DFT results

Experimentally, SnS2 (CdI2 type, P-3m1) has a smallest direct gap of 2.88 eV (single crystal, forbidden direct transitions, optical absorption). When orthorhombic tin disulfide (Pnnm) is calculated with DFT (r2SCAN) (remark: doubtful: the gap is so narrow that the bands may be crossed or inverted), the computed minimum direct band gap is 0.520 eV.
When ScBiO2I2 (P4mm) is calculated with HSE06+D3(BJ), the effective mass of electrons is 0.27 m₀.
When Pb2SnS2Te (P-3m1) is calculated with MACE-MPA-0 (machine-learned potential), the GH is 21.69 GPa, the VRH-averaged elastic modulus E is 56.11 GPa, the C11 is 74.83 GPa, the C12 is 27.56 GPa, the C13 is 36.64 GPa and the C33 is 57.26 GPa.
In the lab, GaSe (R3m) shows a band gap of 2.0 eV. We ran HSE06+D3 on gamma-gallium selenide (R3m) and found that its computed minimum direct band gap is 1.897 eV.
We ran DFT-PBEsol on rhombohedral MoNbP₃V (R3) ((0001) in-plane biaxial strain of +0.8%) and found that its cell volume per atom is 14.4 Å³/atom.
When orthorhombic CN₂Ta₂W (Amm2) is calculated with DFT-PBEsol, the DOS within ~0.2 eV of EF is 0.091 states/eV per atom, the GH is 265.9 GPa, the VRH-averaged elastic modulus E is 645.6 GPa, the direction-averaged Drude plasma frequency is 1.792 eV, the directionally averaged resistivity–mean free path product is 73.14 10⁻¹⁶ Ω m² and the Hill-averaged Poisson ratio is 0.214.
When rhombohedral Al₂GaN₃ (R3) is calculated with PET-OMAD-S (machine-learned potential), the formation energy is -1.20 eV/atom.
We ran r2SCAN+D3(BJ) on tetragonal magnesium thioaluminate (P4̄2m) and found that its mean electronic dielectric constant ε∞ is 4.235, its mean long-wavelength refractive index is 2.058 and its birefringence (ne − no) is -0.067.
When tetragonal Se₂V₃ (I4/mmm) is calculated with r2SCAN+D3(BJ), the cell volume per atom is 16.1 Å³/atom.
When PbGe3Si6 (Imm2) is calculated with DFT (LDA), the cell volume per atom is 21.6 Å³/atom.
When tetragonal AgCo₂Ta (P4/mmm) is calculated with DFT (r2SCAN) (remark: doubtful), the ⟨vF⟩ is 2.698 10⁵ m/s.
When orthorhombic ordered Mg₀.₅Zn₀.₅S₀.₅Se₀.₅ (Pmm2) is calculated with MS0, the computed electronic band gap is 2.77 eV.
When monoclinic AlBN₂ (Cm) ((010) in-plane biaxial strain of -0.5%) is calculated with r2SCAN+rVV10, the cell volume per atom is 8.5 Å³/atom.
When cubic Li₄PdYb (F4̄3m) is calculated with DFT (r2SCAN) (remark: without LO-TO splitting), the highest Γ-point phonon frequency is 566 cm⁻¹.
When monoclinic ordered Zr₀.₅Ti₀.₅Si (P2₁/m) is calculated with SevenNet-l3i5 (machine-learned potential), the GH is 73.05 GPa, the VRH-averaged elastic modulus E is 187.1 GPa, the relative total energy (Pmn21 phase taken as zero) is 11.58 meV per atom, the Hill-averaged Poisson ratio is 0.280, the polycrystalline P-wave velocity is 6.991 km/s and the speed of sound (shear waves, polycrystal) is 3.862 km/s.
In experiments on unstrained LaNbO4 (fergusonite, C2/c), the refractive index is 2.187 (single crystal, greatest principal value). We ran HSE06+BSE on LaNbO4 (P2/c) (on the lattice of LuNbO4) (remark: doubtful) and found that its EB of the lowest-lying direct exciton is 0.812 eV and its BSE refractive index at 589 nm is 2.303.
We ran HSE06+D3 on rhombohedral Cl₃GeH₄N (R3) (under 1 GPa) and found that its computed electronic band gap is 2.88 eV.
In experiments on unstrained PbSe (rock-salt, Fm-3m), the zone-centre TO phonon is 5.5 meV. We ran vdW-DF2 on rock-salt lead selenide (Fm3̄m) ((110) in-plane biaxial strain of -1.2%) (remark: without LO-TO splitting) and found that its highest Γ-point phonon frequency is 29 cm⁻¹.
We ran DFT-PBEsol on orthorhombic B₄Ca₂Fe₄NO (Cmmm) and found that its wavenumber of the lowest-lying optical phonon at the Brillouin zone centre (negative if imaginary) is 156.5 cm⁻¹.
In the lab, unstrained Bi2Se3 (R-3m) shows a static permittivity of 96 (in the basal plane, 298 K, free-carrier (Drude) part separated, infrared reflectance oscillator fit). When Bi2Se3 (R-3c) (on the lattice of Bi2S3) is calculated with DFT-PBEsol (remark: doubtful), the static dielectric constant ε0 is 42.0.
We ran DFT-PBEsol on orthorhombic CdO₃Sr₂ (Imm2) ((001) plane strained biaxially by +2.4%, remaining dimensions unchanged) and found that its mean NN distance is 2.396 Å.
We ran DFT (r2SCAN) on monoclinic mercury(II) molybdate (C2/c) (under uniaxial strain of +2.4% in the [100] direction, other dimensions fixed) and found that its static dielectric constant ε0 is 12.4.
We ran DFT-PBEsol on monoclinic lithium hydrogen selenide (Cc) (+0.8% axial strain in the [001] direction) and found that its wavenumber of the lowest-lying optical phonon at the Brillouin zone centre (negative if imaginary) is 73.48 cm⁻¹.
We ran SG4 on tetragonal ordered Mg₀.₂₅Cd₀.₅Hg₀.₂₅Te (P4̄2m) (under 2 GPa) and found that its cell volume per atom is 32.5 Å³/atom.
As measured, unstrained BiNbO4 (Pnna) has a highest zone-centre phonon of 894 cm⁻¹ (powder, Raman scattering at room temperature). When BiNbO4 (Pbcn) (on the lattice of BiVO4) is calculated with DFT (r2SCAN) (remark: without LO-TO splitting), the highest Γ-point phonon frequency is 780 cm⁻¹.
When rhombohedral Cu₂NiSr (R3m) is calculated with hybrid DFT (HSE06), the DOS within ~0.2 eV of EF is 0.340 states/eV per atom and the ⟨vF⟩ is 7.153 10⁵ m/s.
We ran DFT (r2SCAN) on cubic CuS₈Sc₅ (F4̄3m) and found that its wavenumber of the lowest-lying optical phonon at the Brillouin zone centre (negative if imaginary) is 97.52 cm⁻¹, its mean κ_lat (T = 300 K) is 4.167 W/(m K) and its directionally averaged lattice thermal conductivity at room temperature without isotope scattering is 4.174 W/(m K).
When RbInGeBr6 (P312) is calculated with DFT-PBEsol, the formation energy is -1.10 eV/atom.
When unstrained ZnTe (F-43m) is measured, the band gap is 2.26 eV (bulk). We ran PBEsol+D3(BJ) on cubic zinc telluride (F4̄3m) (-1.2% axial strain in the [001] direction) and found that its computed minimum direct band gap is 1.560 eV.
When hexagonal Ge₂Pd₃Ru₃Si (P6̄) is calculated with DFT-PBEsol, the formation energy is -0.25 eV/atom.
When monoclinic Ag₂HgS₃SeSn (Cm) is calculated with AM05, the cell volume per atom is 25.0 Å³/atom.
We ran r2SCAN+D3(BJ)-ATM+SOC on orthorhombic ordered Mg₀.₂Cd₀.₄Zn₀.₄Te (Imm2) (remark: doubtful: it includes the strain energy of another functional's geometry) and found that its formation energy is -0.62 eV/atom.